AlSr<sub>2</sub>O<sub>4</sub> in I4/mmm, No. 139 by HSE12s (remark: without LO-TO splitting) => highest optical phonon frequency at Γ 616 1/cm
SiC2As4 in Pn-3m by r²SCAN => ρ<sub>calc</sub> 1.194 g/cc, average nearest-neighbor distance 1.860 Å, lattice parameter along the a axis 9.928 Å, average distance from the As site to the atoms in its nearest-neighbour shell 1.744 Å
MgCu4Sn in F-43m by HSEsol => average volume per atom 14.1 Å3/atom
Cu2ZnSnS4 in I-4 by r²SCAN => lattice parameter along the a axis 5.414 Å, c 10.82 Å, ρ<sub>calc</sub> 4.601 g/cc, average nearest-neighbor distance 2.322 Å, shortest Sn–neighbor distance in the first coordination shell 2.439 Å, longest Sn–neighbour distance in the first coordination sphere 2.439 Å [experiment: a = 5.455, c = 10.85 Å, density = 4.564 g/cm³ (kesterite, 300 K, X-ray)]
Ge<sub>2</sub>C in I-4m2, No. 119 by SG4 => average volume per atom 14.8 Å3/atom
Sr2ZnSi in Amm2 by HSE06 => electronic DOS in a window of about ±0.2 eV centered on the Fermi energy 0.444 states/eV per atom, avg. Fermi velocity v<sub>F</sub> 2.988 10⁵ m/s, arithmetic mean of the Voigt and Reuss shear moduli 23.14 GPa, E<sub>VRH</sub> 56.22 GPa, ν<sub>H</sub> 0.215, polycrystalline longitudinal sound velocity 4.155 km s⁻¹
Al<sub>2</sub>Sr<sub>2</sub>Si<sub>2</sub>P<sub>5</sub>N in P1, No. 1 by PET-OMAD-S (machine-learned potential) => Debye temperature Θ<sub>D</sub> from the average sound velocity 398.1 K
Si5C3 in R3m by PET-OMAD-S (machine-learned potential) => formation enthalpy 0.18 eV/atom
ordered Ge<sub>0.5</sub>Si<sub>2</sub>Sn<sub>0.5</sub>C<sub>2</sub> in P3m1, No. 156 by PET-OMat-S (machine-learned potential) => average volume per atom 13.4 Å3/atom
ZrTiGe in P4/nmm by vdW-DF-cx => electronic DOS in a window of about ±0.4 eV centered on the Fermi energy 0.843 states/eV per atom
B27 TiSi by r²SCAN => resistivity ρ at 300 K 20.7 μΩ-cm [experiment: resistivity = 60 μΩ cm (300 K)]
Ga2InN2As in P3m1 by SOGGA (remark: without LO-TO splitting) => highest optical phonon frequency at Γ 603 1/cm
Zn<sub>4</sub>SrS<sub>5</sub> in C2/m, No. 12 by HLE16 => electron effective mass m* 0.46 m_0
KLiPtF6 in P312 by PBEsol (remark: without LO-TO splitting) => highest optical phonon frequency at Γ 583 1/cm
IrV in I4<sub>1</sub>/amd, No. 141 by HSE06 => formation enthalpy -0.54 eV/atom
ordered In<sub>0.5</sub>Ga<sub>0.5</sub>Te in P3m1, No. 156 by PET-OMat-S+D3(BJ) (machine-learned potential) => formation enthalpy -0.28 eV/atom
SrO<sub>3</sub> in Aea2, No. 41 by BLYP => electron effective mass m* 1.30 m_0
GaAlIn2N4 in Pc by r²SCAN => ρ<sub>calc</sub> 6.099 g/cc, average nearest-neighbor distance 1.962 Å, lattice parameter along the a axis 5.404 Å, unit-cell edge length b 5.757 Å, c 8.597 Å, lattice parameter β (conventional cell) 128.9 degrees
ordered Hg<sub>0.25</sub>Cd<sub>0.75</sub>Se<sub>0.5</sub>Te<sub>0.5</sub> in Amm2, No. 38 by HSE06 => computed VBM–CBM gap 0.86 eV
Cs<sub>6</sub>B<sub>2</sub>AsP<sub>3</sub> in P1, No. 1 by HSE06 => computed VBM–CBM gap 2.35 eV
ordered Cd<sub>0.5</sub>Hg<sub>0.5</sub>Se in P3m1, No. 156, 2/2 superlattice by r²SCAN => κ<sub>L</sub> perpendicular to c at room temperature 1.105 W/(m K)
ordered Ga<sub>0.5</sub>Al<sub>0.5</sub>N in P4/mmm, No. 123 by HSE06 => computed VBM–CBM gap 2.54 eV
Sr3Ag2Cu2P4 in P-3m1 by r²SCAN => frequency of the lowest Γ-point optical mode (negative values denote imaginary frequencies) 37.39 1/cm
MoTiS<sub>4</sub> in R3m, No. 160, under uniaxial strain of -2.4% in the [1-100] direction, other dimensions fixed by LDA => electronic DOS in a window of about ±0.2 eV centered on the Fermi energy 0.269 states/eV per atom, strain energy 6.520 meV/atom, uniaxial stress (tension positive) -5.369 GPa
InAu<sub>5</sub> in P-62m, No. 189 by HSEsol => computed VBM–CBM gap 0.00 eV
ZnCaBaSe<sub>3</sub> in Cmcm, No. 63 by r²SCAN => electron effective mass m* 0.43 m_0
ordered W<sub>0.75</sub>Mo<sub>0.25</sub>SO in Pm, No. 6 by optB88-vdW => average volume per atom 14.9 Å3/atom
SnPtCa<sub>2</sub> in P4/mmm, No. 123 by BLYP (remark: doubtful) => electronic DOS in a window of about ±0.2 eV centered on the Fermi energy 0.331 states/eV per atom, avg. Fermi velocity v<sub>F</sub> 8.479 10⁵ m/s
NaRbS in P4/nmm, No. 129, +1% [001] uniaxial strain by PET-MAD-S 1.6 (machine-learned potential) => average volume per atom 27.7 Å3/atom [experiment: unstrained NaRbS (P4/nmm): volume = 27.78 Å³/atom (diffraction)]
ordered Mg<sub>0.8</sub>Zn<sub>0.2</sub>S<sub>0.4</sub>Te<sub>0.6</sub> in Imm2, No. 44 by r²SCAN => electron effective mass m* 0.23 m_0
ordered Sn<sub>0.75</sub>Ge<sub>0.25</sub>O<sub>2</sub> in P-4m2, No. 115, pressure: 10 GPa by rigid-ion Morse (force field) => average volume per atom 11.9 Å3/atom
AgRh<sub>2</sub>Y<sub>3</sub> in P4/mmm, No. 123, biaxial ε<sub>∥</sub> = -1.5%, (001) plane by WC (remark: doubtful) => electronic DOS in a window of about ±0.2 eV centered on the Fermi energy 0.736 states/eV per atom, strain energy 4.631 meV/atom